Computed values

tetragonal MoWO$_{5}$ (space group I4mm) was studied in DFT (LDA), where its volume per atom equals 17.3 Å^3/atom.

Experimentally, SiC (3C, F-43m) at ambient pressure has a smallest direct gap of 6.0 eV (298 K). Within GW (G0W0 from PBE), 2H-SiC (space group P6$_{3}$mc) (at 15 GPa) is found to have a calculated minimum direct band gap of 5.112 eV.

CdI2-type PdTe$_{2}$ (at 2 GPa) was studied in PET-MAD-S 1.6 (machine-learned potential), where its lowest zone-centre optic mode frequency (negative when imaginary) equals 75.67 cm^-1.

Within HSE03, a 2D sheet of Au$_{2}$SO$_{4}$ is found to have an ionization potential of 6.47 eV.

monoclinic ordered CdS$_{0.8}$Se$_{0.2}$ (space group Cm) was studied in Stillinger-Weber (force field), where its K$_{0}$ equals 59 GPa.

Within revPBE, cubic MgSiNi$_{3}$ (space group Pm-3m) is found to have an average DOS within approximately ±0.2 eV of the Fermi level of 0.628 states/eV per atom.

tetragonal ordered Si$_{0.75}$Sn$_{0.25}$ (space group P-4m2) ((001) plane strained biaxially by +1.6%) was studied in DFT-PBE, where its volume per atom equals 24.3 Å^3/atom.

orthorhombic Sr$_{2}$Cu$_{2}$SiGe (space group Pmm2) ((001) plane strained biaxially by -1%) was studied in DFT-PBEsol, where its lattice parameter a equals 4.069 angstrom, its cell parameter along the b axis equals 4.561 angstrom, its lattice parameter c equals 7.189 angstrom, its theoretical density equals 5.016 g/cc, its average nearest-neighbor distance ⟨d$_{NN}$⟩ equals 2.661 angstrom and its minimum first-shell distance around Sr equals 3.261 angstrom.

Within DFT-PBE, HgMg2Se3 (space group P-3m1) (remark: without LO-TO splitting) is found to have a highest phonon wavenumber at q = 0 (without LO–TO splitting) of 288 cm^-1.

GaN (shear strain of +1.8% between the [0001] and [11-20] directions) was studied in PET-OMAD-S (machine-learned potential), where its strain energy equals 1.029 meV per atom and its shear stress σ$_{s}$ equals 1.588 GPa.

Within DFT-PBE, cubic ordered Al$_{0.25}$In$_{0.75}$As (space group P-43m) (fixed AlIn$_{3}$P$_{4}$ cell) is found to have a lowest zone-centre optic mode frequency (negative when imaginary) of 28.89 cm^-1.

As measured, unstrained Tl2CdSnTe4 (I-42m) has a volume of 32.02 Å³/atom (175 K, diffraction). tetragonal Tl$_{2}$CdSnTe$_{4}$ (space group I-42m) (ε_[110] = +0.75%, uniaxial) was studied in MACE-MPA-0 (machine-learned potential), where its volume per atom equals 35.4 Å^3/atom.

rhombohedral GdYO$_{2}$ (space group R3m) ((0001) plane strained biaxially by -2%) was studied in MACE-MPA-0 (machine-learned potential), where its strain energy equals 8.759 meV per atom and its ⟨σ$_{∥}$⟩ (tension positive) equals -3.701 GPa.

Experiment gives C (diamond, Fd-3m) a hole mass of 1.1 m_e (single crystal, 1e+16 carriers per cm³, 300 K, type IIb, p-type, optical). Within DFT-PBEsol, lonsdaleite (C) (space group P63/mmc) (at 8 GPa) is found to have a hole effective mass m$_{h}$* harmonically averaged over directions of 0.453 m₀.

InAl4GaN6 (space group P3m1) was studied in DFT (LDA), where its hole effective mass m$_{h}$* harmonically averaged over directions equals 0.793 m₀.

Within HSE06@PBE, a 2D sheet of NaNbCl$_{6}$ (-1.5% equibiaxial in-plane strain) is found to have an ionization potential of 8.60 eV.

rhombohedral ZrTaC$_{2}$ (space group R-3m) (shear strain of +1.2% between the [0001] and [1-100] directions) was studied in r2SCAN+rVV10, where its average DOS within approximately ±0.2 eV of the Fermi level equals 0.277 states/eV per atom and its mean Fermi velocity ⟨v$_{F}$⟩ equals 7.622 10⁵ m/s.

Measurements on unstrained SiO2 (α-quartz, P3121) find a band gap of 8.9 eV. alpha-quartz SiO$_{2}$ (space group P3$_{2}$21) ((0001) plane strained biaxially by +0.8%) was studied in PBE0@PBE, where its calculated band gap equals 8.25 eV.

Within DFT-r2SCAN, tetragonal ordered PbGe$_{0.5}$Sn$_{0.5}$ (space group P-4m2) is found to have an average DOS within approximately ±0.2 eV of the Fermi level of 0.172 states/eV per atom and a mean Fermi velocity ⟨v$_{F}$⟩ of 6.459 10⁵ m/s.

Within HSE06@PBE, PbAs2S4 (space group Pnma) (-0.75% uniaxial strain along [001]) is found to have a calculated band gap of 1.38 eV.

In experiments on CrF2 (P21/c), the density is 3.79 g/cm³ (298 K). Within DFT-PBE, tetragonal CrF$_{2}$ (space group P4$_{2}$/mnm) (remark: not the ground state) is found to have a theoretical density of 3.877 g/cc, an average nearest-neighbor distance ⟨d$_{NN}$⟩ of 1.979 angstrom, a lattice parameter a of 4.666 angstrom, a lattice parameter c of 3.540 angstrom and an average distance from the Cr site to its 6 nearest neighbors of 2.132 angstrom.

Within PET-OMat-S (machine-learned potential), tetragonal WRe$_{3}$ (space group P4/mmm) is found to have a heat of formation of 0.22 eV per atom.

orthorhombic ordered Hf$_{0.75}$Ti$_{0.25}$O$_{2}$ (space group Immm) (ε_[100] = -3%, uniaxial) was studied in DFT-PBEsol, where its volume per atom equals 11.7 Å^3/atom.

monoclinic HfNb$_{2}$MoN$_{4}$ (space group Cm) was studied in DFT-PBE, where its average DOS within approximately ±0.2 eV of the Fermi level equals 0.326 states/eV per atom.